First-principles data

## FeZrO3 (#148)
SevenNet-0 (machine-learned potential) results
remark: not the ground state
bulk elastic modulus: 129 GPa

## ZnIn2 (#140), +2.4% [001] uniaxial strain
DFT (PBE) results
average lateral strain: -0.637 %

## GaBPSb (#156), (10-10)-plane biaxial strain: +1.6%, cell clamped out of plane
DFT-LDA results
mean nearest-neighbour distance: 2.151 Å
shortest Sb–X distance (X in the first shell): 2.297 Å
maximum first-shell Sb–neighbour separation r_max: 2.310 Å

## Ga3PSb2 (#44)
MACE-MPA-0 (machine-learned potential) results
remark: without LO-TO splitting
ω_max(Γ): 337 cm⁻¹

## GaBSb2 (#160), fixed InBSb2 cell
DFT (PBE) results
mean density of states in a window of roughly ±0.2 eV centred on E_F: 0.115 states/eV per atom

## mercury indium selenide (#82), (001) plane strained biaxially by -1.5%
DFT (PBE) results
softest optical mode frequency at q = 0 (negative if unstable): 43.62 cm⁻¹

## Ta4NiAl11 (#21), (001)-plane biaxial strain: +2%, cell clamped out of plane
EAM (force field) results
remark: doubtful: it relaxed to a cell whose proportions differ from the given one's by over 8%
elastic strain energy: 41.08 meV atom⁻¹
average in-plane stress (tensile positive): 3.598 GPa

## RuCoPdSi6 (#44)
DFT (PBE) results
mean density of states in a window of roughly ±0.2 eV centred on E_F: 0.228 states/eV per atom

## MnFeCo2 (#99), -1% [100] uniaxial strain
DFT (PBEsol) results
remark: doubtful
net magnetization: 0.59 μ_B/atom

## ScTeCl, sheet, +1% uniaxial strain along a shortest lattice vector
DFT (PBEsol) results
average electron effective mass: 0.85 m₀

## CoCrS2I2, freestanding sheet
optB88-vdW results
mean density of states in a window of roughly ±0.2 eV centred on E_F: 0.313 states/eV per atom
spin polarisation in the vicinity of the Fermi level: 30.00 %
largest atomic spin magnetic moment: 2.958 μB

## Pb2HfZrO6 (#123)
DFT-LDA results
remark: doubtful
average electron effective mass: 0.27 m₀

## CuAu-ordered Ga2PAs, (001) plane strained biaxially by +0.5%
GFN1-xTB (tight binding) results
elastic strain energy: 0.338 meV atom⁻¹
average in-plane stress (tensile positive): 0.465 GPa

## Sr2TaSnO6 (#123)
revPBE+SOC results
calculated bandgap: 0.00 eV

## MgZnO2 (#166)
PBE0 results
calculated min. direct gap: 4.838 eV
measured: MgZnO2 (alloy, P63mc): band gap = 4.5 eV (film)

## Ni3Pd (#225), under an applied pressure of 7.5 GPa
DFT (r2SCAN) results
net magnetization: 0.59 μ_B/atom
measured: Ni0.75Pd0.25 (alloy, Fm-3m) at ambient pressure: saturation moment per atom = 0.59 μB

## CdZnS2 (#156), (11-20) plane strained biaxially by -1%
DFT (PBEsol) results
strain component in the direction normal to (11-20): 1.071 %

## InAlPSb (#25), -3% [001] uniaxial strain
DFT (PBEsol) results
a-axis length: 4.248 Å
length of lattice vector b: 4.319 Å
c-axis lattice parameter: 5.828 Å
density ρ: 4.575 g/cm^3
mean nearest-neighbour distance: 2.516 Å
shortest P–X distance (X in the first shell): 2.432 Å

## TiWO5 (#38), (001) plane strained biaxially by +2.4%
DFT (r2SCAN) results
a-axis length: 3.852 Å
length of lattice vector b: 3.894 Å
c-axis lattice parameter: 12.54 Å
density ρ: 5.502 g/cm^3
mean nearest-neighbour distance: 1.906 Å
shortest O–X distance (X in the first shell): 1.809 Å

## 1T-platinum ditelluride
PBE+D3(BJ) results
mean density of states in a window of roughly ±0.2 eV centred on E_F: 0.420 states/eV per atom
⟨v_F⟩: 5.906 10⁵ m/s
Drude ħω_p (rms average over x, y and z): 5.013 eV
in-plane Drude plasma frequency: 5.205 eV
ω_p ∥ c: 4.607 eV
product of resistivity and electron mean free path, averaged over directions: 15.29 10⁻¹⁶ Ω m²
measured: plasma energy = 3.43 eV (in the basal plane, 10 K, Drude-Lorentz fit to infrared conductivity), plasma energy = 3.43 eV (in the basal plane, at 10 K, from infrared reflectivity, on a single crystal)

## titanium(IV) selenide, freestanding sheet
r2SCAN+rVV10 results
mean density of states in a window of roughly ±0.2 eV centred on E_F: 0.248 states/eV per atom

## Cu2InAlO4 (P-3m1)
DFT (PBEsol) results
shear modulus (VRH average): 47.94 GPa
Hill-averaged Young's modulus: 130.1 GPa
elastic constant C11: 199.1 GPa
elastic constant C12: 85.62 GPa
elastic constant C13: 111.3 GPa

## Co4HfZrSi4 (#65), +1.5% [010] uniaxial strain
DFT (PBE) results
a-axis length: 5.261 Å
length of lattice vector b: 9.780 Å
c-axis lattice parameter: 5.260 Å
density ρ: 7.581 g/cm^3
mean nearest-neighbour distance: 2.374 Å
shortest Zr–X distance (X in the first shell): 2.884 Å

## Li2SnN2 (#164), uniaxial strain ∥ [0001]: +1.5%, transverse dimensions constant
PBE+D3 results
calculated min. direct gap: 1.818 eV

## YZnSn (#74)
revPBE results
mean density of states in a window of roughly ±0.2 eV centred on E_F: 0.583 states/eV per atom

## B2 cobalt monoaluminide (#221)
AM05 results
mean atomic volume: 11.3 Å3/atom

## HfTiZr2O8 (#111), -1% [001] uniaxial strain
optB88-vdW results
elastic strain energy: 1.142 meV atom⁻¹
σ_uniaxial (tensile > 0): -3.189 GPa

## LaYAl2O6 (#155)
DFT (PBE) results
remark: without LO-TO splitting
ω_max(Γ): 727 cm⁻¹

## Cd2AsCl (#156), (0001) plane strained biaxially by -1.2%
DFT (PBE) results
mean atomic volume: 30.4 Å3/atom

## KBiZr2O6 (#225)
DFT (r2SCAN) results
remark: doubtful
a-axis length: 8.270 Å

## TaNbC2 (#123)
PET-MAD-S 1.6 (machine-learned potential) results
energy relative to the ordered R-3m structure: 3.732 meV atom⁻¹

## ZnHgTe2 (P-4m2)
DFT (PBEsol) results
a-axis length: 4.440 Å
c-axis lattice parameter: 6.326 Å
density ρ: 6.939 g/cm^3
mean nearest-neighbour distance: 2.688 Å
shortest Zn–X distance (X in the first shell): 2.649 Å
maximum first-shell Zn–neighbour separation r_max: 2.649 Å